First-principles data

At the rev-vdW-DF2 level, InPO3 in R3m, #160 (uniaxial strain ∥ [11-20]: +1.5%, transverse dimensions constant) shows a mean nearest-neighbour distance of 1.684 Å, a shortest P–neighbor distance in the first coordination shell of 1.541 Å and a maximum distance from P to its first-shell neighbors of 1.544 Å.
According to GLLB-SC, Si2GeO6 in C222 (at 5 GPa) (remark: doubtful) has a hole effective mass m_h* harmonically averaged over directions of 3.246 m0.
At the PBE level, MnPtTe2 in Imm2, #44 ((001) plane strained biaxially by +2.4%) shows a total magnetic moment per atom of 0.9 μ_B/atom.
According to PBEsol, Ga3AlAs4 in Pmm2, #25 has a volume per atom of 23 Å^3/atom.
According to revPBE, indium monobismuthide (InBi) in P63/mmc, #194 (remark: doubtful) has an electronic DOS in a window of about ±0.2 eV centered on the Fermi energy of 0.623 states/eV per atom.
At the PBEsol level, LiNbO3-type lithium metatantalate ((0001) plane strained biaxially by -4.5%) shows an energy relative to the unstrained structure of 35.23 meV/atom and a mean biaxial stress (tension positive) of -12.23 GPa.
According to SevenNet-0 (machine-learned potential), Li2TaNbS6 in R-3 (-1.5% uniaxial strain along [0001], other dimensions held) has an energy relative to the unstrained structure of 1.661 meV/atom and a uniaxial tensile stress (negative in compression) of -1.866 GPa.
At the LDA level, Mg2AsI in R3m (remark: doubtful) shows a lowest ω_opt(Γ) (< 0 if imaginary) of 43.65 cm⁻¹.
According to r²SCAN, TaGeSi in I4mm (-0.75% biaxial strain in the (001) plane) has an electronic DOS in a window of about ±0.2 eV centered on the Fermi energy of 0.261 states/eV per atom and an average Fermi velocity of 8.101 10⁵ m/s.
According to PBE, HfZr2Ta3N6 in Pmm2, #25 ((010) plane strained biaxially by -1%) has a maximum distance from Ta to its first-shell neighbors of 2.257 Å and a lattice strain perpendicular to the (010) planes of 0.418 %.
At the PET-MAD-S 1.6 (machine-learned potential) level, fluorite-type PtSn2 in Fm-3m, #225 shows a volume per atom of 23 Å^3/atom. In the lab, it shows a volume of 22.25 Å³/atom (diffraction).
At the CHGNet 0.3.0 (machine-learned potential) level, zinc pyroarsenate (Zn2As2O7) in C2/m, #12 (ε_[010] = +2%, uniaxial) shows an energy relative to the unstrained structure of 0.805 meV/atom and a uniaxial tensile stress (negative in compression) of 1.022 GPa.
At the PBEsol level, HfVNi2 in P4/mmm shows a Fermi-level density of states of 1.397 states/eV per atom and an average Fermi velocity of 2.478 10⁵ m/s.
At the PBEsol level, zirconium oxide (ZrO2) in P42/nmc, #137 (ε_[110] = +2%, uniaxial) (remark: without LO-TO splitting) shows a highest optical phonon frequency at Γ of 636 cm⁻¹. In the lab, unstrained ZrO2 (tetragonal, P42/nmc) shows a highest zone-centre phonon of 648 cm⁻¹ (powder, Raman spectroscopy).
According to LDA, Zn3Al2S6 in R3 (remark: doubtful: it includes the strain energy of another functional's geometry) has a formation energy from the elements of -1.0 eV per atom.
At the PBE level, Hf2Ti3N5 in I4/mmm, #139 (uniaxial strain ∥ [001]: +3.6%, transverse dimensions constant) shows an electronic DOS in a window of about ±0.2 eV centered on the Fermi energy of 0.411 states/eV per atom, an energy relative to the unstrained structure of 18.95 meV/atom and a uniaxial tensile stress (negative in compression) of 14.68 GPa.
According to MS2, D8m pentatungsten trisilicide has an electronic DOS in a window of about ±0.4 eV centered on the Fermi energy of 0.549 states/eV per atom.
According to LDA, cubic SbNa3 has a conduction-band effective mass of 0.04 m0.
At the PET-OMat-S (machine-learned potential) level, Ti3VWC5 in R3m, #160 shows a lowest ω_opt(Γ) (< 0 if imaginary) of 87.36 cm⁻¹.
At the EAM (force field) level, PdPt3 in Pmmm, #47 shows a bulk modulus B_0 of 282 GPa.
According to TPSS, L12 PdAu3 in Pm-3m (-3% uniaxial strain along [001]) (remark: doubtful) has an electronic DOS in a window of about ±0.2 eV centered on the Fermi energy of 0.310 states/eV per atom.
At the HSE06@PBE level, a nanosheet of Bi4SSe2Te3 shows a calculated lowest direct band-gap energy E_dir of 1.709 eV.
At the PET-OMAD-S (machine-learned potential) level, vacancy-ordered double perovskite cesium hexabromopalladate (remark: without LO-TO splitting) shows a highest optical phonon frequency at Γ of 257 cm⁻¹. As measured, it has a highest zone-centre phonon of 255 cm⁻¹ (powder, far-infrared ATR peak).
At the PBE+D3(BJ) level, GeHg2SnO5 in P3m1, #156 shows a volume per atom of 15 Å^3/atom.
According to PET-MAD-S 1.6 (machine-learned potential), sulphur (S) in C2/m, #12 has a volume per atom of 20 Å^3/atom. In the lab, S (Fddd) shows a volume of 25.32 Å³/atom (diffraction).
At the PET-OMAD-S (machine-learned potential) level, GaAlAsSb in P3m1, #156 (+2% (0001) biaxial strain, out-of-plane dimension fixed) (remark: without LO-TO splitting) shows a highest optical phonon frequency at Γ of 302 cm⁻¹.
According to PBEsol, Mg2OsH6 in Fm-3m, #225 ((111) plane strained biaxially by +2%) has an energy relative to the unstrained structure of 3.202 meV/atom and a mean biaxial stress (tension positive) of 3.322 GPa.
According to LDA, PbHgS2 in P3m1, #156 has a volume per atom of 29 Å^3/atom.
According to PBE, Hf2CSi in R-3m, #166 ([11-20], [0001] shear strain component = +2.25%) has an electronic DOS in a window of about ±0.2 eV centered on the Fermi energy of 0.366 states/eV per atom, an energy relative to the unstrained structure of 2.013 meV/atom and a tangential stress of 1.818 GPa.
According to PBE, BaPbTi2O6 in Pmm2, #25 has a volume per atom of 14 Å^3/atom.
According to rigid-ion Morse (force field), BST 50/50 (BaSrTi2O6) in I4mm, #107 ([100], [001] shear strain component = +5.4%) (remark: doubtful) has an energy relative to the unstrained structure of 14.58 meV/atom and a tangential stress of 6.944 GPa.
According to PBE, double perovskite Sr2NiTeO6 in C2/m has a total magnetic moment per atom of 0.2 μ_B/atom.